tetragonal Nb₅Te₄ (I4/m, #87), (001)-plane biaxial strain: +0.5% / r²SCAN / lattice constant a: 10.42 Å / c lattice constant: 3.688 Å / ρ: 8.081 g/cm³ / avg. NN distance r_NN: 2.812 Å / minimum distance from Nb to its nearest neighbors: 2.794 Å / distance from Nb to its farthest first-shell neighbor: 3.030 Å [expt.: unstrained Nb5Te4 (I4/m): a = 10.231, c = 3.719 Å (diffraction)]
trigonal ordered CuCNTe₀.₅Se₀.₅ (P3m1, #156) / r²SCAN / lattice constant a: 4.184 Å / c lattice constant: 22.77 Å / ρ: 3.711 g/cm³ / avg. NN distance r_NN: 1.540 Å
YMoN3 (Ama2) / r²SCAN / lattice constant a: 3.742 Å / cell length b: 14.47 Å / c lattice constant: 5.405 Å / ρ: 5.149 g/cm³ / avg. NN distance r_NN: 1.945 Å
monoclinic ordered GaTe₀.₆₂₅Se₀.₃₇₅ (Pm, #6), ordered, space group Pm, 36% unlike pairs / HSE06+D3 / lattice constant a: 6.851 Å / cell length b: 3.963 Å / c lattice constant: 16.90 Å / ρ: 5.184 g/cm³ / avg. NN distance r_NN: 2.516 Å / conventional unit cell angle β: 89.94 degrees